First-principles data

- Y2ScRh3 (#123): PET-OMAD-S (machine-learned potential) c44 42.11 GPa, Poisson's ratio (Voigt–Reuss–Hill average) 0.361, speed of sound (longitudinal, polycrystalline) 4.559 km s⁻¹, transverse wave speed cT in a polycrystalline solid 2.124 km s⁻¹, Debye temperature ΘD from the average sound velocity 270.7 K
- InGaAl2N3As (Cm): HSE calculated bandgap 1.26 eV
- CaAgGe (P63/mmc): GGA-PBEsol average volume per atom 21.0 Å³ per atom
- CsHSe (#160): GGA-PBEsol lowest optical phonon frequency at Γ (imaginary shown as negative) 57.25 cm⁻¹, ⟨ε∞⟩ 3.216, n∞ (orientational average) 1.793, birefringence n∥ − n⊥ relative to the optic axis -0.104
- CuO (#131), uniaxial strain ε = -1.2% along [001]: DFT-LDA electronic density of states near the Fermi level (within about 0.2 eV) 0.539 states/eV per atom, average vF 3.106 10⁵ m/s, E_strain 1.163 meV atom⁻¹, axial stress under uniaxial loading (tensile positive) -2.987 GPa
- YScZn4 (#12), fixed YScAg4 cell: PET-OMat-S (machine-learned potential) (remark: without LO-TO splitting) maximum zone-center phonon frequency (no LO-TO splitting) 182 cm⁻¹
- GdRbS2 (R-3m): LDA+U max. atomic spin moment ms 6.877 μ_B
- CaPdGa6 (#123), fixed CaPdAl6 cell: MACE-MPA-0 (machine-learned potential) (remark: without LO-TO splitting) maximum zone-center phonon frequency (no LO-TO splitting) 216 cm⁻¹
- Mg3CdS4 (#215): GGA-PBEsol lowest optical phonon frequency at Γ (imaginary shown as negative) 78.53 cm⁻¹, average lattice thermal conductivity at 300 K 10.34 W m-1 K-1, average κL at 300 K (isotopically pure) 10.63 W m-1 K-1
- Mg5S3Se2 (#8), +1.2% (001) biaxial strain: r²SCAN lowest optical phonon frequency at Γ (imaginary shown as negative) 73.11 cm⁻¹, ⟨ε∞⟩ 3.970, n∞ (orientational average) 1.992
- SrCaNb2B8 (#71): GGA-PBEsol lowest optical phonon frequency at Γ (imaginary shown as negative) 154.8 cm⁻¹
- CaIrZn (#74): r²SCAN+SOC electronic density of states near the Fermi level (within about 0.2 eV) 0.631 states/eV per atom
- MgAuCu2 (#119): r²SCAN e-ph resistivity at 300 K (I ∥ ab) 4.215 micro-ohm cm, ρph(300 K) along c 3.860 micro-ohm cm, electron-phonon coupling parameter 0.234, mean free path le of conduction electrons at 300 K 20.87 nm
- CuCo2Al3 (P4/mmm): PET-OMat-S (machine-learned potential) incompressibility 149 GPa
- Ba2CaO3 (#15), +3.6% [001]/[010] shear strain: DD-r²SCANH calculated minimum vertical band gap 5.700 eV
- GeTe2 (P-3m1): r²SCAN+rVV10 average volume per atom 27.1 Å³ per atom
- Sn3SSe2 (#15): HSE average volume per atom 26.1 Å³ per atom
- NbZn2Ga (#123), uniaxial strain ε = -0.75% along [100]: r²SCAN c-axis length 3.989 Å, theoretical density 8.165 g cm⁻³, average distance from each atom to its closest neighbor 2.735 Å, shortest Ga–neighbor distance in the first coordination shell 2.735 Å, longest Ga bond length in the first coordination shell 2.785 Å, mean strain normal to the load axis 0.199 %
- SrGa2H2 (P-3m1): PET-OMAD-S (machine-learned potential) c44 41.35 GPa, Poisson's ratio (Voigt–Reuss–Hill average) 0.180, speed of sound (longitudinal, polycrystalline) 4.342 km s⁻¹, transverse wave speed cT in a polycrystalline solid 2.713 km s⁻¹, Debye temperature ΘD from the average sound velocity 360.9 K
- Zr2S (#194): PET-OMAD-S (machine-learned potential) average volume per atom 19.7 Å³ per atom
- HfAs (#160): r²SCAN average volume per atom 19.8 Å³ per atom
- Mg6SnAl (#123), fixed Mg6GaAl cell: GGA-PBEsol bulk resistivity at room temperature 6.6 micro-ohm cm
- Nb7Mo (#139): HSEsol calculated bandgap 0.00 eV
- Ag2P2O7 (#12), +3.38% [001]/[010] shear strain: GGA-PBEsol (remark: without LO-TO splitting) maximum zone-center phonon frequency (no LO-TO splitting) 1087 cm⁻¹
- Sc6Al2CN (#225): r²SCAN+rVV10 average volume per atom 17.6 Å³ per atom
- Ba2IrCu (#160), at 0.5 gigapascals: r²SCAN+D3(BJ) average volume per atom 33.4 Å³ per atom
- CsNaPdH2 (#107), -0.75% (001) biaxial strain: HSE12s calculated minimum vertical band gap 1.589 eV
- InPt2Si2 (C2/m): r²SCAN theoretical density 10.87 g cm⁻³, average distance from each atom to its closest neighbor 2.509 Å, cell parameter a 5.635 Å, unit-cell edge length b 6.845 Å, c-axis length 4.819 Å, angle β between the conventional lattice vectors a and c 112.8 deg
- In2SnI4 (#12): GGA-PBEsol E_form -0.59 eV/atom
- OsAu5 (#65): GGA-PBEsol electronic density of states near the Fermi level (within about 0.2 eV) 0.795 states/eV per atom, G_Hill 37.61 GPa, E_Hill 106.2 GPa, Poisson's ratio (Voigt–Reuss–Hill average) 0.412, speed of sound (longitudinal, polycrystalline) 3.573 km s⁻¹, transverse wave speed cT in a polycrystalline solid 1.380 km s⁻¹
- orthorhombic WP2, +1% (100) biaxial strain: MS2 calculated bandgap 0.00 eV; vs measured: unstrained WP2 (Cmc21): band gap = 0 eV (a metal, no gap)
- Ba2AlAsO6 (#225): GGA-PBEsol (remark: without LO-TO splitting) maximum zone-center phonon frequency (no LO-TO splitting) 666 cm⁻¹